Calculated properties

Compound & Symmetry & System & Theory & Remark & Result & measured \\
\hline
ZnGeN$_2$ & P-6m2 & - & vdW-DF-cx & doubtful & electronic DOS in a window of about ±0.2 eV centered on the Fermi energy 0.339 states/eV per atom & - \\
beta-Ti3Au & Pm-3n & -1% biaxial strain in the (001) plane & PET-MAD-S 1.6 (machine-learned potential) & - & strain energy 2.873 meV per atom; avg. in-plane stress (+ = tension) -2.785 GPa & - \\
GeSi2O6 & C222 & -2% biaxial strain in the (100) plane & GGA-PBEsol & doubtful & orientationally averaged effective hole mass (harmonic average) 2.718 m0 & - \\
Pt$_2$Ni$_2$SiGe$_3$ & Pm & +1.2% [010] uniaxial strain & PET-OMat-S (machine-learned potential) & - & average volume per atom 15.1 Å^3/atom & - \\
Ti & Fm-3m & - & GGA-PBE & - & B$_0$ 107 GPa & Ti (α (hcp), P63/mmc): bulk modulus 108.4 GPa (293 K) \\
PtSi$_2$C$_2$Sn & P3m1 & - & PET-OMat-S (machine-learned potential) & doubtful: it includes the strain energy of another functional's geometry & formation energy from the elements -0.05 eV/atom & - \\
InGaS$_2$ & P-6m2 & -1.5% [1-100] uniaxial strain & PBE+D3(BJ) & - & average lateral strain 0.373 % & - \\
Sc$_2$Te$_3$ & - & two-dimensional (2D) nanosheet, uniaxially strained by -2% along a shortest lattice vector & PET-MAD-S 1.6 (machine-learned potential) & without LO-TO splitting & highest-frequency Γ mode without LO–TO splitting 255 cm^-1 & - \\
BiFeTa2O8 & Cm & - & GGA-PBEsol & - & magnetic moment per atom 0.42 μB/atom & - \\
WHfCAl & R3m & at the lattice parameters of WTiCAl & GGA-PBE & without LO-TO splitting & highest-frequency Γ mode without LO–TO splitting 722 cm^-1 & - \\
TaMo & Pm-3m & - & r2SCAN meta-GGA & - & average volume per atom 16.7 Å^3/atom & - \\
MnFeCo & I4mm & - & MEAM (force field) & - & average volume per atom 11.7 Å^3/atom & - \\
Li$_2$NiZrO$_4$ & C2/m & -1.6% [010] uniaxial strain & GGA-PBE & - & average volume per atom 10.0 Å^3/atom & - \\
ZrSn$_2$S$_6$ & C2/m & biaxially strained by -0.75% in the (001) plane & rev-vdW-DF2 & - & theoretical smallest direct gap 0.908 eV & - \\
Cd$_2$TeS & P-4m2 & - & PW91 & - & m$_e$* 0.06 m0 & - \\
Na2TeO4 & Fddd & - & GGA-PBE & - & theoretical bandgap 2.28 eV & - \\
Mg2CuGe & F-43m & - & rSCAN & - & formation energy from the elements 0.12 eV/atom & - \\
Cs$_2$CdSnBr$_2$Cl$_4$ & I4/mmm & - & GGA-PBEsol & - & formation energy from the elements -1.48 eV/atom & - \\
NiSnTa$_2$O$_8$ & C2/m & - & GGA-PBE & - & highest spin moment of any atom 1.592 μ_B & - \\
AuAlPCl & R3m & - & DFT-LDA & doubtful: it includes the strain energy of another functional's geometry & formation energy from the elements -0.32 eV/atom & - \\
SnSi$_7$ & Amm2 & - & GFN1-xTB (tight binding) & - & lowest optical phonon frequency at Γ (imaginary shown as negative) 45.95 cm^-1 & - \\
K$_2$AgTaS$_4$ & Fddd & - & PET-MAD-S 1.6 (machine-learned potential) & - & average volume per atom 27.9 Å^3/atom & volume 27.69 Å³/atom (diffraction) \\
MnP-type NiSi & - & biaxially strained by -1% in the (100) plane & DFT-LDA & - & average volume per atom 11.4 Å^3/atom & unstrained NiSi (Pnma): volume 12.09 Å³/atom (diffraction) \\
FeNbAs2Cl2 & P-6m2 & no spin & GGA-PBE & - & theoretical bandgap 0.00 eV & - \\
Ba$_3$TaTi$_2$O$_9$ & P4/mmm & - & GGA-PBE & - & a-axis lattice constant 4.057 Å; c 12.25 Å; density ρ 6.861 g/cc; mean distance to the closest neighbouring atom 2.167 Å & - \\
HfTaSi & Pnma & - & PET-OMat-S (machine-learned potential) & - & B$_0$ 169 GPa & - \\
Al3As2Sb & C222 & - & SevenNet-l3i5 (machine-learned potential) & - & G$_{Hill}$ 26.38 GPa; Hill-averaged Young's modulus 69.06 GPa; frequency of the highest optical mode at Γ in the computed cell 343.3 cm^-1; configurational energy (I-4m2 ordering taken as zero) 4.681 meV per atom; polycrystalline Poisson's ratio ν (Hill average) 0.309; empirically predicted hardness H$_V$ 3.983 GPa & - \\
Na4PNF2 & P3m1 & at 3 GPa & GGA-PBE & - & electronic DOS in a window of about ±0.2 eV centered on the Fermi energy 0.174 states/eV per atom & - \\
In$_3$PAs$_2$ & Pmm2 & biaxially strained by +2% in the (001) plane & r2SCAN meta-GGA & - & strain energy 5.499 meV per atom; avg. in-plane stress (+ = tension) 1.567 GPa & - \\
Cd3STe2 & Cm & -1.2% biaxial strain in the (001) plane & r2SCAN meta-GGA & - & m$_e$* 0.10 m0 & - \\
AlB$_3$N$_4$ & Amm2 & at 1.5 GPa & rVV10 & - & a-axis lattice constant 2.648 Å; unit-cell parameter b 12.64 Å; c 9.421 Å; density ρ 2.432 g/cc; mean distance to the closest neighbouring atom 1.517 Å; distance from nitrogen to the closest atom in its first coordination shell 1.365 Å & - \\
Sn$_3$SSe$_3$Te$_2$ & - & two-dimensional (2D) nanosheet & DFT-LDA & doubtful & work function Φ 5.80 eV & - \\